Simulation summary

SnGe2Si13 (P-42m)
functional: MACE-MPA-0 (machine-learned potential)
formation energy from the elements: 0.04 eV/atom

CuBSSe (Cc)
functional: PET-OMAD-S (machine-learned potential)
formation energy from the elements: -0.28 eV/atom

Eu-Mg-Bi compound EuMgBi$_2$ (I4/mmm, no. 139)
functional: SevenNet-0 (machine-learned potential)
remark: without LO-TO splitting
top zone-centre optical mode: 196 cm⁻¹

AlSeCl (Pmmn, no. 59)
functional: MACE-MPA-0+D3(BJ) (machine-learned potential)
formation energy from the elements: -1.20 eV/atom

NpBr3 (P63/m), +1.6% biaxial strain in the (0001) plane
functional: CHGNet 0.3.0 (machine-learned potential)
remark: doubtful: it relaxed to a cell whose proportions differ from the given one's by over 8%
mean atomic volume: 33.3 Å³ per atom
experiment: unstrained NpBr3 (P63/m): volume = 29.73 Å³/atom (diffraction)

Li-Er-Ni-Sn compound LiErNiSn (F-43m, no. 216)
functional: r2SCAN meta-GGA
highest spin moment of any atom: 2.870 Bohr magnetons

WIrCu (I4mm)
functional: PET-OMat-S (machine-learned potential)
formation energy from the elements: 0.07 eV/atom

C$_7$H$_3$IN$_4$ (P2$_1$, no. 4), pressurized to 1.5 GPa
functional: HSE06+D3(BJ)
theoretical minimum direct band gap: 3.526 eV
harmonic average of the effective mass of holes over crystal directions: 1.450 m0

InAl$_6$BN$_8$ (P3m1, no. 156)
functional: PET-OMat-S (machine-learned potential)
mean atomic volume: 10.7 Å³ per atom

In5AlP3Sb3 (Amm2)
functional: HSE06 hybrid DFT
theoretical electronic band gap: 0.00 eV

Ni-Cu compound Ni$_7$Cu$_2$ (P-31m, no. 162)
functional: r2SCAN meta-GGA
C$_{13}$: 120.7 GPa
C$_{33}$: 374.1 GPa
C$_{44}$: 76.17 GPa
highest spin moment of any atom: 0.708 Bohr magnetons
ν (Hill average): 0.309
longitudinal wave velocity of the polycrystalline aggregate: 5.907 km s⁻¹

thallium lutetium telluride TlLuTe$_2$ (P6$_3$/mmc, no. 194)
functional: DFT (PBEsol)
mean atomic volume: 32.0 Å³ per atom

tin zinc sulfide SnZnS$_2$ (P3m1, no. 156)
functional: HSE06+D3(BJ)
theoretical minimum direct band gap: 0.777 eV

lanthanum zirconium carbide LaZrC$_2$ (R-3m, no. 166), lattice parameters set to LaZrN$_2$ values
functional: r2SCAN meta-GGA
DOS within ~0.2 eV of E$_F$: 0.690 states/eV per atom
mean Fermi velocity ⟨v$_F$⟩: 3.959 10⁵ m/s

MgZn$_2$S$_2$Se (I4mm, no. 107)
functional: DFT-LDA
remark: doubtful: it includes the strain energy of another functional's geometry
formation energy from the elements: -0.88 eV/atom

Fe-Ti-Ga compound FeTi$_2$Ga$_2$ (P4/mbm, no. 127)
functional: SevenNet-0 (machine-learned potential)
mean atomic volume: 15.3 Å³ per atom

Pd-Ag-Sn compound PdAg$_2$Sn$_4$ (C2/m, no. 12)
functional: optB88-vdW
DOS within ~0.2 eV of E$_F$: 0.386 states/eV per atom

La-Zn-Ga-Al compound LaZn$_2$GaAl (Imm2, no. 44), pressurized to 8 GPa
functional: r2SCAN meta-GGA
mean atomic volume: 18.0 Å³ per atom

La-Co-Pd compound La$_3$Co$_7$Pd$_2$ (R-3m, no. 166)
functional: DFT (PBEsol)
formation energy from the elements: -0.12 eV/atom

niobium cobalt germanide NbCo$_3$Ge$_2$ (P4/mmm, no. 123)
functional: GAM
theoretical electronic band gap: 0.00 eV

cobalt zirconium silicide Co$_2$ZrSi$_2$ (I4/mmm, no. 139), uniaxial ε_[100] = -3%, ε$_⊥$ = 0
functional: HSE12s
DOS within ~0.2 eV of E$_F$: 0.273 states/eV per atom

Ru-Co compound Ru$_3$Co$_2$ (I4/mmm, no. 139), uniaxial ε_[001] = +2.4%, ε$_⊥$ = 0
functional: DFT (PBEsol)
DOS within ~0.2 eV of E$_F$: 1.344 states/eV per atom
spin polarization near the Fermi level: -7.25 %
highest spin moment of any atom: 1.266 Bohr magnetons
MAE (positive for easy axis): -0.018 meV/atom
volumetric magnetocrystalline anisotropy K$_{mc}$ (positive for easy axis, negative for easy plane): -0.227 MJ/m³
orbital part of the moment on the most strongly magnetic element: 0.055 Bohr magnetons

Li2MgSnS4 (I-4)
functional: r2SCAN meta-GGA
mean atomic volume: 22.2 Å³ per atom

InGaTeS (Pm), Pm order with 100% unlike pairs
functional: GW (G₀W₀@PBEsol)
theoretical electronic band gap: 0.91 eV